Simulation summary

We ran DFT-LDA on rhombohedral ordered PbHf0.5Ti0.5O3 in R3m (compare: mixture) and found that its V0 (LDA) is 12.69 A^3/atom and its formation energy in the local density approximation is -2.708 eV atom⁻¹. Experimentally, La3In (Pm-3m) has a volume of 32.88 Å³/atom (diffraction). We ran DFT-LDA on L12 La3In in Pm-3m (compare: elements) and found that its V0 (LDA) is 29.49 A^3/atom, its formation energy in the local density approximation is -0.336 eV atom⁻¹ and its maximum local magnetic moment (LDA) is 0.00 Bohr magnetons. Measurements on Gd(OH)3 (P63/m) find a volume of 9.00 Å³/atom (diffraction). When monoclinic Gd(OH)3 in P21 (compare: structure) is calculated with DFT-LDA, the V0 (LDA) is 8.01 A^3/atom, the formation energy in the local density approximation is -2.195 eV atom⁻¹ and the maximum local magnetic moment (LDA) is 6.81 Bohr magnetons. When tetragonal LaCuBi2 in P4/nmm (compare: mixture) is calculated with DFT-LDA, the V0 (LDA) is 24.99 A^3/atom and the formation energy in the local density approximation is -0.585 eV atom⁻¹. We ran DFT-LDA on rhombohedral Li10Cu2BN5 in R-3m (compare: mixture) and found that its V0 (LDA) is 9.33 A^3/atom and its formation energy in the local density approximation is -0.643 eV atom⁻¹. Measurements on ScNi2Ga (Fm-3m) find a volume of 13.67 Å³/atom (diffraction). When L21 ScNi2Ga (compare: mixture) is calculated with DFT-LDA, the V0 (LDA) is 12.76 A^3/atom and the formation energy in the local density approximation is -0.629 eV atom⁻¹. In experiments on BeAl2O4 (Pnma), the volume is 8.14 Å³/atom (diffraction). In experiments on BeAl2O4 (orthorhombic, Pnma), the formation enthalpy is -2301.2 kJ/mol (298 K). We ran DFT-LDA on cubic BeAl2O4 in Fd-3m (compare: structure) and found that its V0 (LDA) is 7.93 A^3/atom and its formation energy in the local density approximation is -3.287 eV atom⁻¹. When rhombohedral Rb2HfZr3O9 in R3m (compare: mixture) is calculated with DFT-LDA, the V0 (LDA) is 14.88 A^3/atom and the formation energy in the local density approximation is -3.359 eV atom⁻¹. We ran DFT-LDA on cubic CaHfF6 in Fm-3m (compare: unasked) and found that its V0 (LDA) is 18.33 A^3/atom and its formation energy in the local density approximation is -4.047 eV atom⁻¹. We ran DFT-LDA on tetragonal ZrCuSiP in P4/nmm (compare: mixture) and found that its V0 (LDA) is 14.50 A^3/atom and its formation energy in the local density approximation is -0.826 eV atom⁻¹. When C15 CaNi2 in Fd-3m (compare: unasked) is calculated with DFT-LDA, the V0 (LDA) is 14.06 A^3/atom, the formation energy in the local density approximation is -0.238 eV atom⁻¹ and the maximum local magnetic moment (LDA) is 0.00 Bohr magnetons. We ran DFT-LDA on Sr2PdGe2O7 in C2/c (compare: mixture) and found that its V0 (LDA) is 13.62 A^3/atom and its formation energy in the local density approximation is -2.263 eV atom⁻¹. We ran DFT-LDA on tetragonal TcAl2 in I4/mmm (compare: structure) and found that its V0 (LDA) is 13.87 A^3/atom, its formation energy in the local density approximation is -0.388 eV atom⁻¹ and its maximum local magnetic moment (LDA) is 0.00 Bohr magnetons. When rhombohedral Hf3Pt4 in R-3 (compare: elements) is calculated with DFT-LDA, the V0 (LDA) is 17.07 A^3/atom and the formation energy in the local density approximation is -1.097 eV atom⁻¹. When cubic Sm3Pd3Bi4 in I-43d (compare: mixture) is calculated with DFT-LDA (remark: 4f levels left out), the V0 (LDA) is 23.72 A^3/atom and the formation energy in the local density approximation is -0.839 eV atom⁻¹. In the lab, Ca3WO6 (P21/c) shows a volume of 12.91 Å³/atom (diffraction) and a formation enthalpy of -2933 kJ/mol (298 K). We ran DFT-LDA on monoclinic Ca3WO6 in P21/c (compare: structure) and found that its V0 (LDA) is 12.25 A^3/atom and its formation energy in the local density approximation is -3.180 eV atom⁻¹. When tetragonal NaBa2CuO4 in I4/mmm (compare: mixture) is calculated with DFT-LDA, the V0 (LDA) is 15.07 A^3/atom and the formation energy in the local density approximation is -2.097 eV atom⁻¹. We ran DFT-LDA on tetragonal NaLi2Cl3 in P42/mnm (compare: mixture) and found that its V0 (LDA) is 21.92 A^3/atom and its formation energy in the local density approximation is -1.939 eV atom⁻¹. In the lab, RbCN (Fm-3m) shows a formation enthalpy of -117 kJ/mol (298.15 K). We ran DFT-LDA on orthorhombic RbCN in Imm2 (compare: mixture) and found that its V0 (LDA) is 23.63 A^3/atom and its formation energy in the local density approximation is -0.235 eV atom⁻¹. We ran DFT-LDA on Lu3Ni2TaO9 in P212121 (compare: mixture) and found that its V0 (LDA) is 10.58 A^3/atom, its formation energy in the local density approximation is -2.912 eV atom⁻¹ and its maximum local magnetic moment (LDA) is 1.30 Bohr magnetons. When monoclinic ordered Sn1.8Si3.2O6S4 in C2 (compare: mixture) is calculated with DFT-LDA, the V0 (LDA) is 17.83 A^3/atom and the formation energy in the local density approximation is -2.014 eV atom⁻¹. We ran DFT-LDA on cubic CaPb3Se4 in Pm-3m (compare: mixture) and found that its V0 (LDA) is 26.90 A^3/atom and its formation energy in the local density approximation is -0.908 eV atom⁻¹. Experiment gives SmGaSb2 (C2221) a volume of 25.77 Å³/atom (295 K, diffraction). We ran DFT-LDA on orthorhombic SmGaSb2 in C2221 (compare: mixture) (remark: 4f levels left out) and found that its V0 (LDA) is 24.57 A^3/atom and its formation energy in the local density approximation is -0.685 eV atom⁻¹. We ran DFT-LDA on trigonal Ca2SbF4 in P-3m1 (compare: mixture) and found that its V0 (LDA) is 15.48 A^3/atom and its formation energy in the local density approximation is -3.559 eV atom⁻¹. We ran DFT-LDA on tetragonal Mg3Ti4Nb2N9 in I41/a (compare: mixture) and found that its V0 (LDA) is 9.49 A^3/atom and its formation energy in the local density approximation is -1.705 eV atom⁻¹. We ran DFT-LDA on YAc3Te6 in R-3c (compare: mixture) and found that its V0 (LDA) is 33.57 A^3/atom and its formation energy in the local density approximation is -1.539 eV atom⁻¹. When AuCu3-type MgPd3 (compare: elements) is calculated with DFT-LDA, the V0 (LDA) is 14.42 A^3/atom and the formation energy in the local density approximation is -0.479 eV atom⁻¹. When LiLuO2 in P21/c (compare: structure) is calculated with DFT-LDA, the V0 (LDA) is 9.86 A^3/atom and the formation energy in the local density approximation is -3.228 eV atom⁻¹. We ran DFT-LDA on orthorhombic Cu2MnO4 in Imma (compare: mixture) and found that its V0 (LDA) is 9.50 A^3/atom, its formation energy in the local density approximation is -1.260 eV atom⁻¹ and its maximum local magnetic moment (LDA) is 2.07 Bohr magnetons. We ran DFT-LDA on orthorhombic YRhGe in Pnma (compare: elements) and found that its V0 (LDA) is 17.77 A^3/atom and its formation energy in the local density approximation is -1.047 eV atom⁻¹. We ran DFT-LDA on WFe4Al3 in Im-3m (compare: mixture) and found that its V0 (LDA) is 11.42 A^3/atom, its formation energy in the local density approximation is -0.343 eV atom⁻¹ and its maximum local magnetic moment (LDA) is 0.00 Bohr magnetons. We ran DFT-LDA on cubic AcPtAl in P213 (compare: elements) and found that its V0 (LDA) is 24.42 A^3/atom and its formation energy in the local density approximation is -0.986 eV atom⁻¹.